We ran r2SCAN+D3(BJ) on triclinic Cd3Hg5O8 (P1) and found that its average distance between Cd and its 2 nearest neighbours is 2.302 Å.

When F_O (site 3 of 4) in orthorhombic MgO2Zn (Cmmm) (1 out of 12) is calculated with SevenNet-0 (machine-learned potential), the ΔE_sub is 1.0 eV.

Measurements on SiO2 (P42/mnm) find an optical gap of 8.75 eV (single crystal, 290 K, optical absorption threshold). When stishovite (silicon dioxide) (P4_2/mnm) is calculated with HSE06 hybrid DFT, the calculated widest gap in the density of states around E_F is 7.674 eV and the calculated HOMO-LUMO gap is 7.674 eV.

When the (110) facet of cubic AsPdRu (F-43m) (thickness t = 10.1 Å) is calculated with HSE06 hybrid DFT (remark: doubtful: it includes the strain energy of another functional's geometry), the surface energy γ is 1.5 J m⁻².

We ran MS0 on Br_Se (next to 2 Cd and 2 Hg) in orthorhombic Cd2HgMgSe4 (Pmm2) (1 out of 16) and found that its calculated widest gap in the density of states around E_F is 0.984 eV and its calculated HOMO-LUMO gap is 0.000 eV.

When Ni_Pt (site 2 of 2) in tetragonal FePt4Rh5 (P4/mmm) (25% Ni-doped) is calculated with DFT-LDA (remark: not the ground state), the DOS within ~0.4 eV of E_F is 1.482 states/eV per atom, the electron spin polarization in an energy window around E_F is 3.99 %, the net spin magnetisation per cell is 2.171 Bohr magnetons and the largest atomic spin magnetic moment is 2.252 Bohr magnetons.

We ran HSE06 hybrid DFT on Hf_V (site 2 of 2) in rhombohedral O6Sc3V (R-3) (1 out of 4) (remark: doubtful) and found that its calculated widest gap in the density of states around E_F is 2.196 eV.

When tetragonal Ni3Ta2 (P4/nmm) is calculated with EAM (force field) (remark: doubtful: it relaxed to a cell whose proportions differ from the given one's by over 8%), the lowest optical phonon frequency at Γ (imaginary shown as negative) is 45.97 cm^-1.